Simulation summary

alpha-Ti [P6₃/mmc]; DFT-r2SCAN; highest phonon frequency 292 cm-1; mean phonon frequency 190 cm-1; Debye temperature of the mean phonon frequency 365 K; widest phonon gap 0 cm-1; zero point energy 35.4 meV/atom; isochoric specific heat at 298 K 0.483 J/(g K) [experimental value: Debye temperature 420 K (compiled low-temperature limit)]
Ba4CoNbO8 [Cmmm]; r2SCAN+U; highest phonon frequency 738 cm-1; mean phonon frequency 268 cm-1; Debye temperature of the mean phonon frequency 514 K; widest phonon gap 54 cm-1; zero point energy 49.8 meV/atom; isochoric specific heat at 298 K 0.357 J/(g K)
Mg₂Sr₂P₃ [C2/m]; DFT-r2SCAN; highest phonon frequency 397 cm-1; mean phonon frequency 203 cm-1; Debye temperature of the mean phonon frequency 389 K; widest phonon gap 0 cm-1; zero point energy 37.7 meV/atom; isochoric specific heat at 298 K 0.503 J/(g K)
C₄H₆ClLiN₂ [Pca2₁]; r2SCAN+rVV10; highest phonon frequency 3127 cm-1; mean phonon frequency 1005 cm-1; Debye temperature of the mean phonon frequency 1928 K; widest phonon gap 863 cm-1; zero point energy 187.0 meV/atom; isochoric specific heat at 298 K 1.41 J/(g K)